aluminum gallium nitride (AlGa₃N₄) in Amm2 (using the AlIn₃N₄ cell parameters) was studied in LDA, where its electron effective mass equals 0.10 m0. Within r²SCAN+D3(BJ), C₄H₁₂F₄O₂Se₂Sn₂ in P1̄ (uniaxial strain ∥ [100]: +2.4%, transverse dimensions constant) is found to have a harmonic mean of the directional hole effective masses of 2.313 m0. CdPb₃Se₂Te₂ in R3̄m (using the Pb₃ZnSe₂Te₂ cell parameters) was studied in LDA, where its computed energy band gap equals 0.5 eV. orthorhombic KCNS (uniaxial strain ε = +3% along [100]) was studied in SCAN (remark: doubtful), where its electron effective mass equals 0.87 m0. Within AM05, titanium chromium aluminum carbide (TiCr₂AlC₂) in P6₃/mmc is found to have a DOS within ~0.4 eV of EF of 0.719 states/eV per atom, a spin polarization near the Fermi level of 21.20 % and a highest spin moment of any atom of 0.967 μB. Experimentally, unstrained SnSe2 (P-3m1) has a volume of 25.64 Å³/atom (diffraction). Within CHGNet 0.3.0+D3(BJ) (machine-learned potential), 1T-SnSe₂ (under biaxial strain of +0.75% in the (101̄0) plane) is found to have a cell volume per atom of 25 Å³ per atom. Within PBEsol, MgY2Ni4Si3 in P-4m2 (+1% biaxial strain in the (110) plane) is found to have a cell volume per atom of 15 Å³ per atom. magnesium lanthanum arsenide (Mg₂LaAs₂) in P3̄m1 (under biaxial strain of +1.5% in the (0001) plane) was studied in PET-MAD-S 1.6 (machine-learned potential), where its energy relative to the unstrained structure equals 3.616 meV per atom and its ⟨σ∥⟩ (tension positive) equals 1.558 GPa. Within PET-OMat-S (machine-learned potential), zinc niobium vanadium oxide (ZnNbVO₆) in Cm (uniaxial strain ε = -2% along [100]) is found to have a cell volume per atom of 12 Å³ per atom. Measurements on C6H8N2O2 (P21/c) find a volume of 9.31 Å³/atom (293 K, diffraction). Within HSE06+D3(BJ), C₆H₈N₂O₂ in P2₁/c is found to have a cell volume per atom of 9 Å³ per atom. iridium silver sulfide (IrAgS₄) in P2/m was studied in r2SCAN, where its average nearest-neighbor distance at the 4-coordinate Ag site equals 2.420 Å. Within r2SCAN, niobium iridium silicide (NbIrSi) in F4̄3m (using the NbIrGe cell parameters) is found to have a bulk modulus B of 187 GPa. Within r2SCAN, calcium lanthanum indium sulfide (Ca₂LaInS₄) in P2/m is found to have a cell volume per atom of 26 Å³ per atom. Within BEEF-vdW, Ag8In in I4/mmm is found to have an enthalpy of formation of 0.0 eV/atom. Within r2SCAN, LaCoSn in P4/nmm (remark: doubtful) is found to have a minimum optical phonon frequency ω_min at the Γ point (imaginary modes negative) of 80.07 1/cm. AuTi₄AsP₂ in P6̄m2 was studied in MACE-MPA-0 (machine-learned potential), where its enthalpy of formation equals -0.9 eV/atom.